crystal & symmetry & case & method & volume [Å³/atom] & experiment \\
\hline
GaSCl & Pnnm & - & r²SCAN+D4 & 23.9 & - \\
SnAs (tin monoarsenide) & I4mm & - & r²SCAN+rVV10 & 24.6 & - \\
Na3Hg5Sb & P63/mcm & - & DFT (r2SCAN) & 25.4 & - \\
PtMoS & P4/nmm & - & r²SCAN+rVV10 & 15.9 & - \\
ScPdP & F$\bar{4}$3m & - & r²SCAN+rVV10 & 17.6 & - \\
Ca$_2$Pt$_3$Ga & R$\bar{3}$m & - & DFT (r2SCAN) & 18.5 & - \\
RbAcO2 & P63/mmc & - & hybrid DFT (HSE06) & 21.4 & - \\
Cu$_3$TeI & P2$_1$ & - & r²SCAN+rVV10 & 23.6 & - \\
NaVO3 & Cc & - & DFT (r2SCAN) & 11.0 & NaVO3 (Pnma): volume = 13.85 Å³/atom (diffraction) \\
IrGaGe & F$\bar{4}$3m & - & DFT (r2SCAN) & 17.1 & - \\
cubic elpasolite cesium lanthanum lithium bromide & - & - & DFT (r2SCAN) & 36.3 & - \\
KHCO3 & P1 & - & DFT (r2SCAN) & 13.3 & - \\
MgGeO$_3$ (magnesium metagermanate) & Ibca & - & DFT (r2SCAN) & 9.9 & MgGeO3 (C2/c): volume = 10.88 Å³/atom (293 K, diffraction) \\
TmPtOS$_2$Cl & P$\bar{3}$m1 & - & r²SCAN+rVV10 & 18.6 & - \\
SrPtSb & I4$_1$md & - & r²SCAN+rVV10 & 26.4 & - \\
MoAlSi & P3$_2$12 & - & DFT (r2SCAN) & 14.2 & - \\
GdZrIr$_2$H$_4$ & Amm2 & - & DFT (r2SCAN) & 11.7 & - \\
CuInSi2P4 & I-4 & - & DFT (r2SCAN) & 19.5 & - \\
NiAs-type scandium monotelluride & - & - & DFT-PBEsol & 24.5 & - \\
HgPSeS$_2$ & P$\bar{1}$ & - & rev-vdW-DF2 & 24.6 & - \\
calcite-type aluminium orthoborate & - & - & DFT (r2SCAN) & 7.9 & volume = 7.91 Å³/atom (diffraction) \\
LiMn$_2$CuAs$_2$ & Ibam & - & DFT (r2SCAN) & 17.1 & - \\
SrTiN$_2$ & P4/nmm & - & DFT (r2SCAN) & 14.5 & - \\
BaZrTeS$_2$ & P4/nmm & - & r²SCAN+rVV10 & 29.4 & - \\
Rb$_2$(CO$_2$)$_2$(C$_2$O$_4$) & C2/m & - & hybrid DFT (HSE06) & 18.4 & - \\
LiSiC$_2$ & P$\bar{3}$m1 & - & DFT (r2SCAN) & 15.2 & - \\
CaSiF6 (calcium hexafluorosilicate) & R-3 & - & r²SCAN+U & 13.5 & - \\
MoAsTe & R$\bar{3}$m & no spin & r²SCAN+D4 & 22.3 & - \\
Mg$_2$AgH & I$\bar{4}$m2 & - & DFT (r2SCAN) & 15.4 & - \\
terbium silver silicide (TbAg2Si2) & I4/mmm & - & DFT (r2SCAN) & 18.4 & volume = 18.29 Å³/atom (diffraction) \\
zeolite ABW-type LiZnAsO$_4$·H$_2$O & - & - & DFT (r2SCAN) & 11.6 & volume = 11.63 Å³/atom (293 K, diffraction) \\
Na$_2$Be$_3$O$_4$ & R32 & - & DFT (r2SCAN) & 9.2 & - \\